Calculated properties

PET-OMAD-S (machine-learned potential) gives La2Cu2PbSn (space group P-6m2) a mean atomic volume of 24.1 Å^3/atom. PET-OMat-S (machine-learned potential) predicts that MnMo<sub>7</sub> (space group P4/mmm, tetragonal) has a mean atomic volume of 15.2 Å^3/atom. PET-MAD-S 1.6+D3(BJ) (machine-learned potential) predicts that HfZr<sub>2</sub>Se<sub>6</sub> (space group P-31c, trigonal) (+2% biaxial strain in the (0001) plane) has a mean atomic volume of 26.0 Å^3/atom. PET-MAD-S 1.6 (machine-learned potential) gives SrSnZnSb2 (space group Cmc21) a mean atomic volume of 29.3 Å^3/atom. PBEsol predicts that NaSc2AsO6 (space group R3) has a mean atomic volume of 11.4 Å^3/atom. rVV10 gives C<sub>10</sub>H<sub>10</sub>Br<sub>6</sub>IN<sub>2</sub>P (space group C2/m, monoclinic) (at 1 GPa) a mean atomic volume of 15.0 Å^3/atom. PET-MAD-S 1.6+D3(BJ) (machine-learned potential) predicts that PAt<sub>3</sub> (space group R-3, rhombohedral) (remark: doubtful: it relaxed to a cell whose proportions differ from the given one's by over 8%) has a mean atomic volume of 42.3 Å^3/atom. HSE06 gives HgZn<sub>5</sub>Se<sub>4</sub>Te<sub>2</sub> (space group P31m, trigonal) a mean atomic volume of 26.0 Å^3/atom. HSE06 gives YRhP (space group I41md) a mean atomic volume of 18.3 Å^3/atom. rVV10 gives C<sub>14</sub>H<sub>4</sub>S<sub>12</sub> (space group P-1, triclinic) (-1.2% biaxial strain in the (010) plane) a mean atomic volume of 14.9 Å^3/atom. As measured, unstrained C14H4S12 (P-1) has a volume of 15.67 Å³/atom (292 K, diffraction). PET-OMat-S (machine-learned potential) gives Ir<sub>8</sub>Ge (space group I4/mmm, tetragonal) (+2% biaxial strain in the (110) plane) a mean atomic volume of 14.8 Å^3/atom. PBEsol gives Ag<sub>3</sub>Pd<sub>3</sub>InSb (space group Imm2, orthorhombic) (+1.2% biaxial strain in the (010) plane) a mean atomic volume of 17.2 Å^3/atom. MACE-MPA-0 (machine-learned potential) gives Ba<sub>2</sub>SrRuSe<sub>6</sub> (space group R-3, rhombohedral) a mean atomic volume of 29.9 Å^3/atom. PBEsol predicts that LuPt<sub>2</sub>Al (space group Fm-3m, cubic) has a mean atomic volume of 16.9 Å^3/atom. PET-OMAD-S (machine-learned potential) predicts that Ga<sub>2</sub>AlB<sub>2</sub>P<sub>5</sub> (space group R3m, rhombohedral) (-1% uniaxial strain along [0001]) has a mean atomic volume of 16.5 Å^3/atom. PBEsol gives Zr<sub>2</sub>V<sub>2</sub>B<sub>3</sub> (space group C2/m, monoclinic) (+1% biaxial strain in the (010) plane) a mean atomic volume of 13.5 Å^3/atom. PET-OMAD-S+D3(BJ) (machine-learned potential) gives C<sub>29</sub>H<sub>23</sub>OP (space group Cc, monoclinic) (remark: doubtful: the cell isn't fully relaxed) a mean atomic volume of 9.7 Å^3/atom. Experiment gives C29H23OP (Cc) a volume of 10.57 Å³/atom (273 K, diffraction). r2SCAN gives Ru6SiSb (space group P4/mmm) (remark: doubtful: it relaxed to a cell whose proportions differ from the given one's by over 8%) a mean atomic volume of 14.5 Å^3/atom. HSE06 predicts that PdGe<sub>2</sub> (space group Cmce, orthorhombic) has a mean atomic volume of 17.3 Å^3/atom. HISS gives Au<sub>3</sub>Bi (space group Pmmn, orthorhombic) a mean atomic volume of 20.7 Å^3/atom. HSE06 predicts that Y4Ir7Ge6 (space group Im-3m) has a mean atomic volume of 17.0 Å^3/atom. PET-MAD-S 1.6 (machine-learned potential) predicts that Cu4Ga4SeSTe6 (space group Pm) has a mean atomic volume of 22.0 Å^3/atom. LDA predicts that Zn<sub>4</sub>N (space group Pm-3m, cubic) has a mean atomic volume of 13.2 Å^3/atom. MACE-MPA-0 (machine-learned potential) predicts that RhCu<sub>7</sub> (space group P-6m2, hexagonal) (at 2.5 GPa) has a mean atomic volume of 13.3 Å^3/atom. LDA gives Pb<sub>3</sub>CdSe<sub>4</sub> (space group I4/mmm, tetragonal) a mean atomic volume of 26.2 Å^3/atom. PBEsol predicts that HgCd<sub>3</sub>Se<sub>3</sub>Te (space group P3m1, trigonal) has a mean atomic volume of 29.7 Å^3/atom. r2SCAN gives Ba2GaTe4 (space group P21/m) a mean atomic volume of 37.4 Å^3/atom. optB86b-vdW predicts that Zr<sub>2</sub>Co<sub>2</sub>Li (space group Immm, orthorhombic) (-3% uniaxial strain along [010]) has a mean atomic volume of 15.2 Å^3/atom. AM05 predicts that C40 TaSi<sub>2</sub> (space group P6<sub>4</sub>22, hexagonal) (+2% uniaxial strain along [11-20]) has a mean atomic volume of 14.4 Å^3/atom. Experiment gives unstrained TaSi2 (P6422) a volume of 14.47 Å³/atom (diffraction). PBEsol predicts that Sc<sub>2</sub>O<sub>3</sub> (space group Pbca, orthorhombic) has a mean atomic volume of 11.3 Å^3/atom. Experiment gives Sc2O3 (Ia-3) a volume of 11.92 Å³/atom (diffraction). r2SCAN predicts that La6UO12 (space group R-3) (+1% biaxial strain in the (0001) plane) has a mean atomic volume of 16.9 Å^3/atom. In experiments on unstrained La6UO12 (R-3), the volume is 16.62 Å³/atom (diffraction). HSE06 gives Ba<sub>5</sub>Cd (space group C2/m, monoclinic) a mean atomic volume of 57.4 Å^3/atom.